Computed values

Formula & Space group & Case & Functional & Remark & Result & measured \\
\hline
V$_{7}$Si & I4/mmm, No. 139 & - & LAK & - & computed band gap 0.00 eV & - \\
CoPdAs & F-43m & - & r2SCAN & - & average volume per atom 14.8 Å³ per atom & - \\
PdFe4Co4Ni & P4mm & - & PBEsol & - & crystal density 9.163 g/cc; mean distance to the closest neighbouring atom 2.417 Å; lattice parameter a 2.810 Å; c lattice constant 14.33 Å; average distance from the Pd site to its 12 nearest neighbors 2.673 Å & - \\
Pb$_{2}$ScNbO$_{6}$ & C2/m, No. 12 & - & MACE-MPA-0 (machine-learned potential) & - & average volume per atom 13.8 Å³ per atom & - \\
AlTiO3 & R3m & - & r2SCAN & - & enthalpy of formation -2.85 eV per atom & - \\
YAgCuGa & F$\bar{4}$3m, No. 216 & - & PBEsol & - & lowest Γ-point phonon frequency excluding acoustic modes (imaginary reported as negative) 95.82 cm^-1 & - \\
RhBiSe & P2$_{1}$3, No. 198 & - & SevenNet-l3i5 (machine-learned potential) & - & average volume per atom 21.7 Å³ per atom & - \\
Zn$_{2}$HfSiO$_{6}$ & R3, No. 146 & - & HISS & - & electron band mass 0.41 m0 & - \\
Y$_{2}$ZnIn & Imm2, No. 44 & - & HSE06 & doubtful: it includes the strain energy of another functional's geometry & ΔE relative to P4/mmm 106.9 meV per atom & - \\
CsNaBi$_{2}$Ti$_{4}$O$_{12}$ & Amm2, No. 38 & (001) biaxial strain, ε = -1.5% & r2SCAN & doubtful & electron band mass 0.57 m0 & - \\
CuInGeS$_{4}$ & I$\bar{4}$, No. 82 & - & r2SCAN & - & modulus of rigidity (Hill average) 22.48 GPa; Hill Young's modulus E$_{H}$ 57.59 GPa; C$_{11}$ 62.81 GPa; C$_{12}$ 25.64 GPa; C$_{13}$ 39.10 GPa & - \\
Y$_{2}$SnTe$_{4}$ & P1, No. 1 & chemically ordered, P1 & WC & - & electron band mass 0.59 m0 & - \\
PbCd$_{2}$SSe$_{2}$ & Imm2, No. 44 & - & HISS+SOC & - & computed band gap 1.72 eV & - \\
Ga$_{6}$AlNSb$_{6}$ & Imm2, No. 44 & - & HISS & - & computed band gap 0.00 eV & - \\
TaVP$_{2}$O$_{10}$ & P4mm, No. 99 & under an applied pressure of 2 GPa & DD-RSH-CAM & - & onset energy of strong light absorption (abs. coeff. 10/μm) 4.923 eV; reflectance at 589 nm 9.911 %; real part of the complex refractive index at 589 nm 1.919; imaginary part of the refractive index at 589 nm 0.000; real part of the complex refractive index at 193 nm 2.172; imaginary part of the refractive index at 193 nm 0.715 & - \\
ordered LaAs$_{0.8}$Sb$_{0.2}$ & I4/mmm, No. 139 & - & SG4 & - & computed band gap 0.00 eV & - \\
AgCuZnSnTe4 & C2 & - & r2SCAN & - & lattice parameter a 8.814 Å; b-axis length 12.49 Å; c lattice constant 6.235 Å; crystal density 5.922 g/cc; mean distance to the closest neighbouring atom 2.635 Å & - \\
C$_{18}$H$_{10}$Cl$_{2}$O$_{2}$S$_{2}$ & P$\bar{1}$, No. 2 & -2.4% [100] uniaxial strain & HISS & - & computed band gap 2.22 eV & unstrained C18H10Cl2O2S2 (P-1): optical gap 2.08 eV (295 K, optical spectroscopy) \\
C$_{10}$H$_{10}$At$_{2}$N$_{2}$Pd & C2/m, No. 12 & - & r2SCAN+rVV10 & - & mean first-shell distance at the At site 2.736 Å & - \\
ordered Sn$_{0.625}$Ge$_{0.375}$O & P4mm, No. 99 & (001) biaxial strain, ε = +2.4% & LAK & - & electron band mass 0.29 m0 & - \\
Lu3InC & Pm-3m & +1.6% biaxial strain in the (110) plane, other dimensions held & BLYP & - & D(E) averaged from about 0.2 eV below to about 0.2 eV above E$_{F}$ 0.148 states/eV per atom; strain energy per atom 6.938 meV per atom; average of the two in-plane principal stresses (tension taken as positive) 2.955 GPa & - \\
FeNi$_{5}$ & P4/mmm, No. 123 & +3% biaxial strain in (001), no Poisson relaxation & PBEsol & - & magnetic moment 0.97 Bohr magnetons per atom & - \\
Pt$_{3}$PdNi$_{4}$ & Pmm2, No. 25 & - & MGGAC & - & D(E) averaged from about 0.2 eV below to about 0.2 eV above E$_{F}$ 0.821 states/eV per atom; spin polarization around the Fermi energy -55.24 %; maximum local spin moment 0.964 μB & - \\
Pb2Cd2SSe3 & Cm & - & r2SCAN & doubtful & electron band mass 0.21 m0 & - \\
BaBi$_{2}$Al$_{2}$O$_{7}$ & R32, No. 155 & - & PBEsol+D3(BJ) & doubtful: it includes the strain energy of another functional's geometry & enthalpy of formation -2.32 eV per atom & - \\
RhCo$_{3}$Ni$_{2}$ & Amm2, No. 38 & (001) biaxial strain, ε = +1.2% & PBEsol & - & D(E) averaged from about 0.2 eV below to about 0.2 eV above E$_{F}$ 0.914 states/eV per atom; spin polarization around the Fermi energy -57.29 %; maximum local spin moment 1.801 μB; strain energy per atom 3.772 meV per atom; average of the two in-plane principal stresses (tension taken as positive) 4.762 GPa & - \\
Pd2B & P63/mmc & - & r2SCAN-L & - & computed band gap 0.00 eV & - \\
Au7Cu & I4/mmm & - & PBEsol & doubtful & D(E) averaged from about 0.2 eV below to about 0.2 eV above E$_{F}$ 0.262 states/eV per atom & - \\
Hg5ZnSTe5 & P3m1 & - & r2SCAN & - & enthalpy of formation -0.23 eV per atom & - \\
TiV2CrN4 & R3m & on the lattice of TiNb2CrN4 & PBEsol & doubtful & magnetic moment 0.19 Bohr magnetons per atom & - \\
AgBiTe$_{2}$ & R3m, No. 160 & - & optPBE-vdW & - & computed E$_{g}$ (direct) 0.911 eV & AgBiTe2 (rocksalt (B1), Fm-3m): band gap 0.3 eV \\
Mn$_{3}$FePb$_{2}$F$_{12}$ & C2, No. 5 & - & LDA+U & - & electron band mass 0.62 m0 & - \\